First-principles data

formula & space group & method & atomic volume [Å³ per atom] & experiment \\
\hline
delta-Ni2Si & - & MACE-MPA-0 (machine-learned potential) & 11.0 & volume = 10.87 Å³/atom (diffraction) \\
BiSb3PO4Cl & Cm & MACE-MPA-0 (machine-learned potential) & 19.3 & - \\